First-principles data

Within PBE, tetragonal Mo5Si3 (I4/mcm) is found to have an average volume per atom of 14.4 Å3/atom. Measurements on it find a volume of 14.17 Å³/atom (diffraction).
rhombohedral MgPbO₃ (No. 161) was studied in MACE-MPA-0 (machine-learned potential), where its average volume per atom equals 12.5 Å3/atom.